Compound & Symmetry & System & Functional & Remark & Theoretical bandgap [eV] & measured \\
\hline
galena (PbS) & Fm-3m & - & DFT (PBE) & - & 0.49 & band gap 0.42 eV (NaCl type, 300 K, direct) \\
BAs & F-43m & on the lattice of BP & DFT (r2SCAN) & - & 1.19 & unstrained BAs (zincblende, F-43m): band gap 1.82 eV \\
rhombohedral KNbO3 & R3m & +1% uniaxial strain along [0001] & DFT (PBE) & - & 2.54 & - \\
SiGe & P-6m2 & - & GW (G0W0@LDA) & - & 0.74 & Si0.5Ge0.5 (alloy, amorphous): optical gap 1.45 eV (film, hydrogenated a-Si,Ge:H, about 50 at.% Ge, glow discharge, Tauc plot) \\
LuIn₃ & Pm3̄m & - & optB86b-vdW & - & 0.00 & band gap 0 eV (AuCu3 type, a metal, no gap) \\
zinc-blende ZnO & - & - & DFT-LDA & - & 0.60 & band gap 3.27 eV (zinc blende) \\
rutile zinc fluoride & P4₂/mnm & - & PBE0@PBE & - & 6.94 & band gap 7.0 eV \\
rock-salt PbTe & Fm-3m & +0.75% biaxial strain in the (001) plane & TASK & - & 1.61 & unstrained PbTe (rock-salt, Fm-3m): band gap 0.3 eV \\
ScAl₂N₃ & P3m1 & - & GW (G0W0@PBE) & - & 4.07 & - \\
iron diarsenide & Pnnm & at 5 GPa & LAK & - & 0.77 & FeAs2 (Pnnm) at ambient pressure: band gap 0.22 eV \\
ScInN₂ & P3m1 & - & PBE0 & - & 3.20 & - \\
potassium iodide & Fm3̄m & - & RPBE & - & 4.33 & band gap 6.34 eV (rock salt, mostly low-temperature values) \\
calcite (calcium carbonate) & - & +3% [0001] uniaxial strain & DFT-LDA & - & 4.93 & - \\
W₃Nb₂ & R3̄m & same cell size and shape as W₃Mo₂ & DFT (PBE) & - & 0.00 & - \\
HfZrTi2N4 & P4mm & - & DFT (r2SCAN) & - & 0.00 & - \\
GaB₂N₂P & I4̄m2 & biaxially strained by +3.6% in the (001) plane, cell otherwise fixed & DFT (PBEsol) & - & 0.88 & - \\
zinc-blende indium phosphide & F4̄3m & (110) in-plane biaxial strain of +1% & LDA (VWN) & - & 0.28 & unstrained InP (F-43m): band gap 1.34 eV (298 K) \\
NbRhCo₂ & P4/mmm & - & DFT (PBE) & - & 0.00 & - \\
θ-TaN & P-6m2 & - & RPBE & - & 0.00 & TaN (ε, hexagonal, P-62m): band gap 0 eV (a metal, no gap) \\
2H-zinc sulphide & - & (0001) in-plane biaxial strain of +2% & DFT (PBEsol) & - & 2.05 & unstrained ZnS (2H, P63mc): band gap 3.91 eV (2 K, gap at Gamma) \\
GaBNP & P3m1 & -1.5% biaxial strain in the (0001) plane & HSE06@PBE & - & 1.40 & - \\
TaAl & P3̄m1 & - & DFT-LDA & - & 0.00 & TaAl (phase not stated): band gap 0 eV (metallic, no gap) \\
sinoite (disilicon dinitride oxide) & - & at 8 GPa & HSE06@PBE & - & 7.00 & - \\
SnSi₅ & I4̄m2 & (001) in-plane biaxial strain of +1.5% & DFT (r2SCAN) & - & 0.41 & - \\
greenockite (cadmium sulphide) & - & at 4.5 GPa & PBE+D3 & - & 1.37 & CdS (P63mc) at ambient pressure: band gap 2.45 eV (298 K) \\
La2O2Te & I4/mmm & +4.5% biaxial strain in the (001) plane, other dimensions held & HSE06@PBE & - & 2.88 & - \\
Li3AgCl4 & Pm-3m & - & DFT (PBEsol) & - & 1.53 & - \\
B1 calcium telluride & - & (001) in-plane biaxial strain of +2% & GW (G0W0@PBE) & - & 2.86 & unstrained CaTe (Fm-3m): optical gap 4.1 eV \\
BeHgS₂ & P4̄m2 & - & HSEsol & - & 2.10 & - \\
In₄P₃Sb & P4̄3m & - & MS2 & - & 0.33 & - \\
AlIn₃Sb₄ & P4̄3m & - & DFT (PBEsol) & doubtful: the gap is so narrow that the bands may be crossed or inverted & 0.10 & - \\
TaSiC₂ & P4̄m2 & - & AM05 & - & 0.00 & - \\